First-principles data

Crystal	Symmetry	System	Method	Remark	ω_max(Γ) [cm⁻¹]	lab value
NaFeO6I	P312	-	MACE-MPA-0+D3(BJ) (machine-learned potential)	without LO-TO splitting	651	-
HgMn3S2Te2	R3m	lattice fixed to that of HgZn3S2Te2	r2SCAN meta-GGA	without LO-TO splitting	331	-
CdI2-type SiS2	P-3m1	at 1.5 GPa	rev-vdW-DF2	without LO-TO splitting	562	SiS2 (bulk chain structure of edge-sharing tetrahedra, Ibam) at ambient pressure: highest zone-centre phonon = 630 cm⁻¹ (Raman)
lanthanum silver silicide (LaAg3Si)	I4mm	-	PET-OMat-S (machine-learned potential)	without LO-TO splitting	289	-
As2GeO5	Cmc2_1	-	GGA-PBEsol	without LO-TO splitting	875	-
NbRuRhCu intermetallic	Pmmm	-	r2SCAN meta-GGA	without LO-TO splitting	231	-
ordered Ga0.75Al0.25N	R3m	uniaxial strain ε = +0.8% along [11-20]	r2SCAN meta-GGA	without LO-TO splitting	783	-
Ti4AuAg intermetallic	Cmmm	-	DFT-LDA	without LO-TO splitting	311	-